## Ga$_{2}$In$_{2}$Te$_{3}$S (space group Cmcm, orthorhombic)
PET-OMAD-S (machine-learned potential) results
cell volume per atom: 27.2 Å³/atom

## Al$_{2}$Co$_{2}$Ti (space group R3m, rhombohedral), uniaxial [0001] strain of -1%
PBEsol results
electronic density of states near the Fermi level (within about 0.2 eV): 0.968 states/eV per atom
spin polarization P close to the Fermi level: -20.92 %
highest spin magnetic moment among all atomic sites: 0.677 μB
strain energy: 1.020 meV/atom
axial stress under uniaxial loading (tensile positive): -2.134 GPa

## Pt$_{4}$Sr$_{3}$BaTe$_{4}$ (space group C2/m, monoclinic)
r²SCAN+D3(BJ)-ATM results
cell volume per atom: 26.8 Å³/atom

## CaO$_{6}$I$_{2}$ (space group C2/c, monoclinic)
r²SCAN+rVV10 results
cell volume per atom: 15.1 Å³/atom
experiment: CaO6I2 (P21/c): volume = 15.66 Å³/atom (diffraction)

## Ni$_{2}$RuTiGe$_{2}$ (space group P4mm, tetragonal)
PBEsol results
remark: without LO-TO splitting
ω$_{max}$(Γ): 317 cm-1

## Au$_{3}$Ba$_{6}$Sb$_{2}$As (space group C2/m, monoclinic), C2/m site ordering
HSE06 results
density ρ: 7.018 g/cc
average distance from each atom to its closest neighbor: 3.480 angstrom
cell parameter a: 10.01 angstrom
b-axis lattice constant: 17.35 angstrom
c lattice constant: 10.01 angstrom
β (conventional cell): 109.5 deg

## Cu$_{2}$AgSbS$_{4}$ (space group I$\bar{4}$2m, tetragonal)
PET-MAD-S 1.6 (machine-learned potential) results
remark: without LO-TO splitting
ω$_{max}$(Γ): 327 cm-1

## Sn$_{2}$Fe$_{2}$Ca$_{2}$C (space group C2/m, monoclinic), using the Ca$_{2}$Fe$_{2}$Ge$_{2}$C cell parameters
PBEsol results
electronic density of states near the Fermi level (within about 0.2 eV): 0.456 states/eV per atom

## C$_{8}$H$_{8}$BrNO$_{2}$ (space group P2$_{1}$, monoclinic), +2.25% shear, axes [100] and [010]
rVV10 results
remark: doubtful: the cell isn't fully relaxed
hole effective mass (harmonic mean over directions): 8.776 m_e
strain energy: 0.110 meV/atom
τ: 0.141 GPa

## Sn4TeS7 (space group P3m1), +1.5% biaxial strain in the (0001) plane
r²SCAN+D3(BJ) results
strain energy: 4.834 meV/atom
half-trace of the in-plane stress tensor (compression negative): 2.057 GPa

## CsAsCl$_{6}$ (space group F$\bar{4}$3m, cubic)
HSE06 results
cell volume per atom: 36.5 Å³/atom

## C$_{10}$H$_{24}$N$_{2}$NiO$_{6}$ (space group C2, monoclinic), pressurized to 2 GPa
rVV10 results
softest optical mode frequency at q = 0 (negative if unstable): -29.83 cm-1